Computed values

[r²SCAN] InGaAl2P4 (#6): volume = 21.6 Å3/atom
[GGA-PBEsol] ordered Sn0.25Si0.75O2 (#65), ordered Cmmm structure: volume = 8.9 Å3/atom
[MACE-MPA-0+D3(BJ) (machine-learned potential)] B6As5N (#157): volume = 12.5 Å3/atom
[MACE-MPA-0 (machine-learned potential)] ordered CoSi0.25Ge0.75 (#146), -1% equibiaxial strain in (0001): volume = 11.8 Å3/atom
[BLYP] NaSn2As2 (#166), -0.5% equibiaxial strain in (0001): volume = 29.2 Å3/atom [experiment: unstrained NaSn2As2 (R-3m): volume 25.55 Å³/atom (diffraction)]
[PET-OMAD-S (machine-learned potential)] WMoO6 (Imma), at 1.5 GPa: volume = 13.8 Å3/atom
[GGA-PBEsol] Sr2N (R-3m): volume = 28.7 Å3/atom
[PBE+D3(BJ)] Cd2Ge2P3Cl3 (#12): volume = 20.9 Å3/atom